crystal; space group; system; observed; functional; remark; result
cobalt; Fm-3m; -; "Young's modulus 199.7 GPa (β (fcc), 298 K), C11 225 GPa (298 K), C12 160 GPa (298 K), C44 92 GPa (298 K); Co (P63/mmc): shear modulus 74.82 GPa (polycrystal, 298 K)"; SevenNet-0 (machine-learned potential); -; "Voigt–Reuss–Hill shear modulus 56.42 GPa; E_Hill 146.7 GPa; elastic stiffness c11 168.6 GPa; elastic stiffness c12 99.49 GPa; elastic stiffness c44 78.40 GPa"
HfNbO4 (hafnium niobium oxide); C2/m; -; -; PBE0; -; calculated E_g 1.9 eV
HfGe3O8; I4/mmm; on the lattice of HfZr3O8; -; DFT (r2SCAN); -; calculated E_g 0.0 eV
D022 tantalum trialuminide; I4/mmm; -; density 7.02 g/cm³ (298 K), a = 3.85 Å (TiAl3 type (DO22)); DFT (PBEsol); -; "density 6.971 g cm⁻³; average distance from each atom to its closest neighbor 2.709 Å; lattice parameter a 3.831 Å; c lattice constant 8.502 Å; ⟨d_NN⟩ (Ta site, 12-fold coordination) 2.810 Å"
B-tantala; C2/c; -; Ta2O5 (Amm2): band gap 4.0 eV (powder, diffuse reflectance); PBE0@PBE; -; calculated lowest direct bandgap 5.918 eV
cubic STO; Pm-3m; +2.25% uniaxial strain along [111], other dimensions held; -; MACE-MPA-0 (machine-learned potential); -; "E_strain 5.974 meV per atom; σ_uniaxial (tensile > 0) 6.785 GPa"
LaLuAl2O6 (lanthanum lutetium aluminum oxide); I-42m; at 1.5 GPa; -; PBE+D3(BJ); -; hole effective mass (harmonic mean over directions) 1.101 m_e
delta1-molybdenum mononitride; -; -2% uniaxial strain along [1-100]; unstrained MoN (P63mc): volume 10.01 Å³/atom (diffraction); DFT (LDA); -; volume per atom 10 Å³ per atom
Co3Ni3Cd2N2 (cobalt nickel cadmium nitride); Pmmm; +1.5% uniaxial strain along [100]; -; PET-OMat-S (machine-learned potential); -; "E_strain 1.724 meV per atom; σ_uniaxial (tensile > 0) 3.173 GPa"
Ge2 O6 Ta1 Y1; Fm-3m; -; -; mBJ; -; calculated E_g 2.2 eV
NaNbO3; R3c; -; "a = 5.481, c = 13.685 Å (12 K, neutron powder diffraction); NaNbO3 (lueshite, Pbcm): density 4.44 g/cm³"; DFT (PBEsol); -; "density 4.566 g cm⁻³; average distance from each atom to its closest neighbor 1.998 Å; lattice parameter a 5.490 Å; c lattice constant 13.70 Å; ⟨d_NN⟩ (Na site, 6-fold coordination) 2.479 Å"
WMoTe4; P-6m2; -; -; rVV10; doubtful; hole effective mass (harmonic mean over directions) 1.372 m_e
MgSnO2 (magnesium tin oxide); P4mm; -; -; PBE0@PBE; -; calculated lowest direct bandgap 3.448 eV
NaLaZr2O6; Fm-3m; -; -; DFT (PBEsol); -; calculated lowest direct bandgap 2.656 eV
SrAl2HfO6 (strontium aluminum hafnium oxide); P4/mmm; -; -; DFT (r2SCAN); -; "lattice parameter a 3.679 Å; c lattice constant 7.359 Å; density 6.938 g cm⁻³; average distance from each atom to its closest neighbor 1.974 Å"
cadmium(II) chloride; R-3m; -; -; MACE-MPA-0+D3(BJ) (machine-learned potential); without LO-TO splitting; highest phonon wavenumber at q = 0 (without LO–TO splitting) 229 1/cm
silicon carbide; P3m1; -; -; DFT (PBEsol); -; near-Fermi-level density of states (DOS, window half-width ≈ 0.2 eV) 0.206 states/eV per atom
SnGeSi2O8; C2; -1% uniaxial strain along [100]; -; DFT (PBE); -; "lattice parameter a 7.200 Å; unit-cell edge length b 7.274 Å; c lattice constant 7.363 Å; density 3.234 g cm⁻³; average distance from each atom to its closest neighbor 1.684 Å; shortest O–neighbor distance in the first coordination shell 1.647 Å"
InGa4AlN6; P3m1; -; -; SevenNet-l3i5 (machine-learned potential); -; lowest Γ-point phonon frequency excluding acoustic modes (imaginary reported as negative) 63.59 1/cm
boron nitride; -; ultrathin sheet, +2.4% uniaxial strain along a shortest lattice vector, other dimensions held; -; HSEsol; -; calculated E_g 5.8 eV
HfZr3O8; Pm; +2.4% biaxial strain in the (001) plane, other dimensions held; -; DFT (LDA); -; hole effective mass (harmonic mean over directions) 2.540 m_e
rutile magnesium fluoride; P4_2/mnm; -2% biaxial strain in the (001) plane; -; SevenNet-0 (machine-learned potential); -; "E_strain 4.892 meV per atom; average in-plane stress (tensile positive) -3.586 GPa"
Be1 Pb2 S2 Se1; P3m1; -; -; PET-OMAD-S (machine-learned potential); -; ΔE_f -0.4 eV per atom
La3Cr5TiO14; P321; -; -; PBE+U; -; ΔE_f -2.8 eV per atom